[r2SCAN+rVV10 with HSE06 band edges] Ca5Sn2As6 (space group Pbam, no. 55), C_As center, Wyckoff position 4g (0.13, 0.8, 0): (-1/0) level relative to the valence band maximum = 0.01 eV, (-1/0) level's depth below the conduction band minimum = 0.79 eV
[r2SCAN meta-GGA] cubic diamond (carbon), (Be_C–C_i) defect complex (remark: Be_C–C_i(+2) has rearranged away from the named sites): association energy for (Be_C–C_i) (q = +2) from Be_C (q = +1) + C_i (q = +1) (isolated defects minus complex) = 9.87 eV
[r2SCAN meta-GGA] orthorhombic lanthanum gallate (space group Pnma, no. 62): average volume per atom = 11.8 Å3/atom; vs experimental value: volume 11.78 Å³/atom (diffraction)
[r2SCAN with HSE06 band edges] Y3ONS2 (space group C2/m), Mg on Y's site, site 4i at 0.2 0 0.67, in the growth that favours it most (remark: further charges may be stable): formation energy (E_F = E_g/2) = 1.49 eV